First-principles data

B2 PdCu (Pm-3m) | DFT (LDA) | average Fermi velocity 3.710 10⁵ m/s
CuAg₂Sn (#225) | DFT (LDA) | heat of formation 0.1 eV/atom
CdS (#186) | PET-OMat-S+D3(BJ) (machine-learned potential) | average volume per atom 25 A^3/atom; vs experiment: CdS (F-43m): volume 24.81 Å³/atom (diffraction)
HfWSi (#156) | DFT-PBE | average volume per atom 18 A^3/atom